Calculated properties

crystal & space group & system & functional & remark & cell volume per atom [Å3/atom] & experiment \\
\hline
CaAu2O4 & I41/a & - & MACE-MPA-0 (machine-learned potential) & - & 14 & volume = 12.86 Å³/atom (diffraction) \\
AlGa$_2$InSe$_6$ & R3, #146 & - & optB88-vdW & - & 24 & - \\
CGePbSn & Pmm2, #25 & - & PET-MAD-S 1.6 (machine-learned potential) & doubtful: it relaxed to a cell whose proportions differ from the given one's by over 8% & 23 & - \\
AsSe$_3$Tl$_3$ & R3m, #160 & +2% isotropic strain within the (10$\bar{1}$0) plane & r²SCAN & - & 31 & unstrained AsSe3Tl3 (R3m): volume = 28.50 Å³/atom (diffraction) \\
nevskite (BiSe) & - & -0.5% isotropic strain within the (0001) plane & PBE+D3(BJ) & - & 29 & unstrained BiSe (Fm-3m): volume = 26.87 Å³/atom (diffraction) \\
Cu3IBr2 & P-3m1 & - & AM05 & - & 20 & - \\
HfO$_8$TiZr$_2$ & P$\bar{1}$, #2 & +1.5% isotropic strain within the (001) plane & GGA-PBEsol & - & 12 & - \\
ferroelectric LiNbO$_3$ & - & - & GGA-PBEsol & - & 11 & volume = 10.55 Å³/atom (diffraction) \\
Ga$_3$In$_3$N$_4$Sb$_2$ & Cm, #8 & +3% isotropic strain within the (100) plane & r²SCAN+rVV10 & - & 19 & - \\
Sn2Si6C7Ge & P3m1 & - & GGA-PBEsol & - & 13 & - \\
ordered Cd$_{0.5}$Zn$_{0.5}$F$_2$ & Cmmm, #65 & - & AM05 & - & 13 & - \\
4H-SiC & P63mc & +1% uniaxial strain along [0001] & r²SCAN & - & 10 & unstrained SiC (R3m): volume = 10.33 Å³/atom (diffraction) \\
Al$_2$GaIn$_2$Sb$_5$ & Imm2, #44 & - & DFT-LDA & - & 30 & - \\
C$_2$CrTa$_2$ & R$\bar{3}$m, #166 & - & PET-OMat-S (machine-learned potential) & - & 12 & - \\
Cu$_3$NiRu & I4mm, #107 & -1.6% isotropic strain within the (110) plane & r²SCAN & - & 12 & - \\
ordered In$_{0.8}$Al$_{0.2}$P & R3m, #160 & - & PET-OMat-S (machine-learned potential) & - & 25 & - \\
B1-MoN & - & - & r²SCAN & - & 10 & MoN (P63mc): volume = 10.01 Å³/atom (diffraction) \\
NbO$_5$V & Cm, #8 & pressurized to 8 GPa & GGA-PBE & - & 13 & - \\
FeMnP & P4/nmm, #129 & - & PET-OMat-S (machine-learned potential) & - & 11 & - \\
Pt$_3$Se$_8$Ti & C2/m, #12 & -1.2% isotropic strain within the (100) plane & r²SCAN+D3(BJ) & - & 22 & - \\
CrMnTe$_2$ & Pnnm, #58 & +0.75% isotropic strain within the (001) plane & PET-OMat-S (machine-learned potential) & - & 23 & - \\
Cu2FeSSe2 & P3m1 & +1% uniaxial strain along [11-20] & PET-OMat-S (machine-learned potential) & - & 19 & - \\
AsGa$_3$P$_2$ & P3m1, #156 & - & MACE-MPA-0 (machine-learned potential) & - & 22 & - \\
TiSi2O6 & C2 & - & MACE-MPA-0 (machine-learned potential) & - & 15 & - \\
D019 Ti3Ga & P63/mmc & +0.75% uniaxial strain along [11-20] & r²SCAN & - & 16 & unstrained Ti3Ga (P63/mmc): volume = 16.54 Å³/atom (diffraction) \\
Fe2Pt3Ni3 & C2/m & +1% biaxial strain in the (001) plane & MACE-MPA-0 (machine-learned potential) & - & 13 & - \\
cubic F$_6$Rb$_2$Si & - & +0.5% axial strain in the [001] direction & GGA-PBE & - & 18 & - \\
TiCrCo4 & F-43m & - & MACE-MPA-0 (machine-learned potential) & - & 12 & - \\
Ag$_2$CrF$_6$Tl & P4/mnc, #128 & - & PBE+U & - & 17 & - \\
TaV3O8 & Amm2 & -1% uniaxial strain along [010] & GGA-PBEsol & - & 12 & - \\
AlGa$_4$InP$_6$ & P3m1, #156 & - & GGA-PBEsol & - & 21 & - \\
Eu2InGaO5 & Ima2 & - & PBE+U & - & 15 & - \\